Task: estimate the PET-OMat-S (machine-learned potential) result for SrIn2Se4 (I422).
Answer: volume 30.3 Å³/atom

Q: What does MACE-MPA-0 (machine-learned potential) give for CoSnF6 (R-3, rhombohedral)?
A: The volume is 14.9 Å³/atom.
Measurements on CoSnF6 (R-3) find a volume of 13.65 Å³/atom (diffraction).

Task: estimate the AM05 result for Cd2Zn3S3Se2 (R3m).
Answer: volume 23.2 Å³/atom

Task: estimate the vdW-DF2 result for CsH2N (Cm, monoclinic) (-1% biaxial strain parallel to (100)).
Answer: volume 19.6 Å³/atom

Q: What does HSE06 give for NbSiAs (P4/nmm, tetragonal)?
A: The volume is 15.9 Å³/atom.
In experiments on NbSiAs (P4/nmm), the volume is 16.04 Å³/atom (diffraction).

Task: estimate the rSCAN result for Mg3HgS3Te (Pmm2, orthorhombic).
Answer: volume 25.6 Å³/atom

Task: estimate the LDA result for quaternary Heusler TiFeCoAl.
Answer: volume 11.5 Å³/atom

Task: estimate the PBEsol result for TaNbRu2 (Imma, orthorhombic).
Answer: volume 15.5 Å³/atom

Task: estimate the HSEsol result for TiV3NiZn (I4/mmm, tetragonal).
Answer: volume 13.0 Å³/atom

Q: What does HSE06 give for Cs2Al2As2S (C2/m, monoclinic) (P = 6 GPa)?
A: The volume is 25.6 Å³/atom.

Q: What does HSE06 give for IrNiPb4 (P4/mmm)?
A: The volume is 23.5 Å³/atom.

Q: What does HSE12s give for LiTaPtHg (F-43m, cubic)?
A: The volume is 15.7 Å³/atom.

Task: estimate the r2SCAN+SOC result for ScCdNi4 (F-43m) (+2% uniaxial strain along [001]).
Answer: volume 13.3 Å³/atom

Q: What does rev-vdW-DF2 give for CsRbCd2P2 (P4mm, tetragonal) (-1.6% biaxial strain parallel to (001))?
A: The volume is 28.6 Å³/atom.

Q: What does HSE06 give for magnesium orthosilicate (Mg2SiO4) (Cmc21, orthorhombic) (P = 15 GPa)?
A: The volume is 8.1 Å³/atom.
Experimentally, Mg2SiO4 (Pnma) at ambient pressure has a volume of 10.34 Å³/atom (diffraction).

Q: What does HSE06 give for H4NF-I (P = 12 GPa)?
A: The volume is 7.2 Å³/atom.
When H4NF (P63mc) at ambient pressure is measured, the volume is 10.17 Å³/atom (diffraction).

Q: What does PBEsol give for Pb3HgSTe3 (Amm2, orthorhombic)?
A: The volume is 31.6 Å³/atom.

Task: estimate the r2SCAN+D3(BJ) result for BiAs3S2Te4 (R3m).
Answer: volume 26.5 Å³/atom

Task: estimate the SevenNet-0 (machine-learned potential) result for Ga4PBiSb2 (Pmm2).
Answer: volume 28.2 Å³/atom

Q: What does PET-OMat-S (machine-learned potential) give for In2SbBi (P-4m2, tetragonal)?
A: The volume is 38.4 Å³/atom.

Task: estimate the PET-OMat-S (machine-learned potential) result for YHfPt4Al2 (P-6m2, hexagonal).
Answer: volume 18.1 Å³/atom

Task: estimate the HISS result for pyrite titanium dioxide.
Answer: volume 9.3 Å³/atom
Experimentally, TiO2 (P42/mnm) has a volume of 10.39 Å³/atom (300 K, diffraction).

Task: estimate the LDA result for Mg5Se4Te (R3m, rhombohedral).
Answer: volume 26.7 Å³/atom

Q: What does HSE06 give for In2B2AsP3 (P3m1, trigonal)?
A: The volume is 17.9 Å³/atom.

Task: estimate the HSE06 result for Nb3ZnPt4 (I4/mmm, tetragonal).
Answer: volume 15.7 Å³/atom

Q: What does r2SCAN+D3(BJ) give for antiperovskite Ca3SnO (Pm-3m, cubic) (+0.75% biaxial strain parallel to (110))?
A: The volume is 22.2 Å³/atom.
In the lab, unstrained Ca3SnO (Pm-3m) shows a volume of 22.59 Å³/atom (diffraction).

Q: What does rSCAN give for hcp cadmium?
A: The volume is 21.8 Å³/atom.
Measurements on it find a volume of 21.59 Å³/atom (diffraction).

Task: estimate the MACE-MPA-0 (machine-learned potential) result for NiAgSn8 (C222).
Answer: volume 24.8 Å³/atom

Task: estimate the r²SCAN result for diindium pentatelluride (In2Te5) (I4/m, tetragonal) (-3% biaxial strain parallel to (001)).
Answer: volume 34.3 Å³/atom
Experiment gives unstrained In2Te5 (C2/c) a volume of 35.19 Å³/atom (diffraction).

Task: estimate the PBEsol result for Cs2NaTaTeSe3 (Cm, monoclinic).
Answer: volume 35.8 Å³/atom

Task: estimate the PBEsol result for aluminum phosphate (AlPO4) (P21, monoclinic) (+1.2% biaxial strain parallel to (001)).
Answer: volume 16.1 Å³/atom
In the lab, unstrained AlPO4 (P3121) shows a volume of 12.89 Å³/atom (diffraction).

Q: What does r²SCAN give for rock-salt lead telluride (uniaxial strain ε = +2.25% along [110])?
A: The volume is 35.2 Å³/atom.
Experiment gives unstrained PbTe (Fm-3m) a volume of 33.73 Å³/atom (diffraction).